Simulation summary

At the PBEsol + SOC level, NiLa₂Sb₄ (space group #115) shows an a-axis resistivity at 300 K of 29 uOhm cm and a ρ (I ∥ c) at 300 K of 270 uOhm cm.
At the PBEsol + SOC level, SrSn (space group Cmcm) shows an a-axis resistivity at 300 K of 41 uOhm cm, a 300 K resistivity in the b direction of 87 uOhm cm and a ρ (I ∥ c) at 300 K of 31 uOhm cm.
At the PBEsol + SOC level, ZnIr₂B₂ (space group #139) shows an a-axis resistivity at 300 K of 10 uOhm cm and a ρ (I ∥ c) at 300 K of 97 uOhm cm.
At the PBEsol level, PtNi (space group #51) shows an a-axis resistivity at 300 K of 7.8 uOhm cm, a 300 K resistivity in the b direction of 5.9 uOhm cm and a ρ (I ∥ c) at 300 K of 7.8 uOhm cm.
According to r2SCAN, Y2Ni2Sn (space group Immm) has an a-axis resistivity at 300 K of 29 uOhm cm, a 300 K resistivity in the b direction of 57 uOhm cm and a ρ (I ∥ c) at 300 K of 35 uOhm cm.
At the r2SCAN level, In₂Hg₂Sr (space group #139) shows an a-axis resistivity at 300 K of 18 uOhm cm and a ρ (I ∥ c) at 300 K of 27 uOhm cm.
At the PBEsol + SOC level, Sb₂AsTe (space group #166) shows an a-axis resistivity at 300 K of 19 uOhm cm and a ρ (I ∥ c) at 300 K of 18 uOhm cm.
Experiment gives V2GeC (P63/mmc) a resistivity of 36 μΩ cm (300 K) and a resistivity of 21 μΩ cm (295 K). According to r2SCAN, V₂GeC MAX phase has an a-axis resistivity at 300 K of 28 uOhm cm and a ρ (I ∥ c) at 300 K of 31 uOhm cm.
According to PBEsol + SOC, SnCaLi (space group #187) has an a-axis resistivity at 300 K of 59 uOhm cm and a ρ (I ∥ c) at 300 K of 65 uOhm cm.
According to r2SCAN, Sn₃PdRh₂Y₃ (space group #189) has an a-axis resistivity at 300 K of 50 uOhm cm and a ρ (I ∥ c) at 300 K of 18 uOhm cm.
According to r2SCAN, W3Mo (space group Immm) has an a-axis resistivity at 300 K of 5.5 uOhm cm, a 300 K resistivity in the b direction of 5.4 uOhm cm and a ρ (I ∥ c) at 300 K of 5.4 uOhm cm.
At the r2SCAN level, CuPdLa₂Ge₄ (space group #38) shows an a-axis resistivity at 300 K of 46 uOhm cm, a 300 K resistivity in the b direction of 41 uOhm cm and a ρ (I ∥ c) at 300 K of 81 uOhm cm.